DFT results

When In₂GaN₃ in P3m1, #156 is calculated with GGA-PBEsol, the bulk modulus is 147 GPa. We ran GGA-PBEsol on CdHgSbCl in P3m1, #156 (under 0.5 GPa) and found that its density of states within about 0.2 eV of the Fermi level is 0.231 states/eV per atom. When TiHfCN in P4/mmm, #123 (under biaxial strain of -2.4% in the (100) plane) is calculated with GGA-PBEsol, the density of states within about 0.2 eV of the Fermi level is 0.289 states/eV per atom, the mean Fermi velocity is 6.751 10⁵ m/s, the energy relative to the unstrained cell is 25.31 meV/atom and the mean in-plane stress, positive in tension is -16.11 GPa. We ran TPSS on Mg₃SeTe₂ in Imm2, #44 and found that its energy of formation is -1.1 eV/atom. We ran LDA on CuBiH₄ in Cmmm, #65 and found that its energy of formation is 0.3 eV/atom. When BaPbHf2O6 in Pmm2 is calculated with GGA-PBE, the lowest optical phonon at the zone centre (negative if imaginary) is 30.09 cm⁻¹. When Ta₂NbC₃ in Immm, #71 is calculated with GGA-PBEsol, the lattice constant a is 3.143 Å, the lattice constant b is 4.445 Å, the lattice constant c is 9.431 Å, the density is 12.37 g/cm³, the mean distance to the nearest neighbour is 2.217 Å and the shortest distance from Ta to its first shell of neighbours is 2.214 Å. When anatase-type ZrO₂ (under biaxial strain of -1% in the (001) plane) is calculated with GGA-PBEsol, the volume is 14 Å³/atom. In experiments on unstrained ZrO2 (P21/c), the volume is 11.73 Å³/atom (298 K, diffraction). When ordered Ta₀.₅Nb₀.₅Ni₃ in Pmm2, #25 is calculated with rSCAN, the volume is 12 Å³/atom. We ran HSE06@PBE on ordered LiTa₀.₅Nb₀.₅O₃ in R3, #146 (under biaxial strain of -0.75% in the (0001) plane) and found that its computed band gap is 6.0 eV. When Na₄RuIrO₆ in C2, #5 (under 4 GPa) is calculated with GGA-PBE, the largest spin moment on one atom is 1.506 μB. When HfNb₂N₃ in I4/mmm, #139 is calculated with rSCAN, the density of states within about 0.2 eV of the Fermi level is 0.341 states/eV per atom. When zincblende HfC (uniaxial strain ∥ [001]: +1.5%) is calculated with GGA-PBEsol, the density is 10.03 g/cm³, the mean distance to the nearest neighbour is 2.172 Å, the shortest distance from C to its first shell of neighbours is 2.172 Å, the longest distance from C to its first shell of neighbours is 2.172 Å and the mean transverse strain is -0.711 %. In experiments on unstrained HfC (cubic, Fm-3m), the density is 12.7 g/cm³. When Ti₃CN₂ in C2/m, #12 is calculated with LAK, the density of states within about 0.4 eV of the Fermi level is 0.343 states/eV per atom. We ran r²SCAN+D3(BJ) on Al₂Ge₄O₁₁ in P-1, #2 (uniaxial strain ∥ [010]: -1%) and found that its longest distance from O to its first shell of neighbours is 1.937 Å and its mean transverse strain is 0.327 %. We ran GGA-PBE on ordered Hf₀.₂₅Zr₀.₅Ti₀.₂₅S₂ in P-42m, #111 (remark: doubtful) and found that its mean electron mass is 1.35 m_e. When delta-TaN is calculated with LDA (remark: doubtful), the density of states within about 0.2 eV of the Fermi level is 0.371 states/eV per atom. When ordered Cu₃Ta₀.₅Nb₀.₅Te₄ in P-42m, #111 is calculated with PET-MAD-S 1.6 (machine-learned potential), the bulk modulus is 34 GPa. When B2 MnNi (under biaxial strain of +2.4% in the (110) plane) is calculated with r²SCAN (remark: not the ground state), the net moment is 0.0 μB/atom. We ran revPBE on MgAu₂C₂ in P-3m1, #164 and found that its density of states within about 0.2 eV of the Fermi level is 0.560 states/eV per atom. We ran GGA-PBEsol on Ti₃VO₈ in P6₃mc, #186 and found that its density is 4.090 g/cm³, its mean distance to the nearest neighbour is 1.923 Å, its lattice constant a is 5.871 Å, its lattice constant c is 8.772 Å and its shortest distance from V to another atom is 1.900 Å. We ran GGA-PBE on V₂CuGe₄ in Cmcm, #63 and found that its lattice constant a is 3.607 Å, its lattice constant b is 31.39 Å and its lattice constant c is 3.658 Å. When GeBiGaSe₄ in I-4m2, #119 (lattice fixed to that of GeBiSbSe₄) is calculated with GGA-PBE, the density of states within about 0.2 eV of the Fermi level is 0.285 states/eV per atom. We ran GW (G₀W₀@PBEsol) on GaN in P63/mmc and found that its computed band gap is 2.1 eV. In experiments on GaN (P63mc), the band gap is 3.44 eV (direct). We ran MACE-MPA-0 (machine-learned potential) on Sr2ZrRuO6 in P4/mmm (remark: not the ground state) and found that its bulk modulus is 156 GPa. We ran GGA-PBEsol on Cu4S2TeSe in P-6m2 (remark: doubtful) and found that its lattice constant c is 11.15 Å. When NbCo6Ge6 in P6/mmm is calculated with LDA (remark: doubtful: it includes the strain energy of another functional's geometry), the energy of formation is -0.3 eV/atom. When TiNbO₄ in Pmn2₁, #31 is calculated with vdW-DF (remark: doubtful), the density of states within about 0.4 eV of the Fermi level is 0.466 states/eV per atom. We ran GGA-PBE on sphalerite-type CdSe and found that its computed smallest direct gap is 0.546 eV. Experimentally, CdSe (F-43m) has a band gap of 1.7 eV (zincblende, 300 K). When Nb₄CrC₂N₃ in P-6m2, #187 is calculated with GGA-PBEsol, the energy of formation is -0.9 eV/atom. We ran GGA-PBE on MnP-type PtSi (uniaxial strain ∥ [010]: +1%) and found that its density of states within about 0.2 eV of the Fermi level is 0.236 states/eV per atom, its energy relative to the unstrained cell is 0.767 meV/atom and its uniaxial stress, positive in tension is 1.645 GPa. We ran LDA on PbZrO3 in I4/mcm and found that its mean electron mass is 0.31 m_e.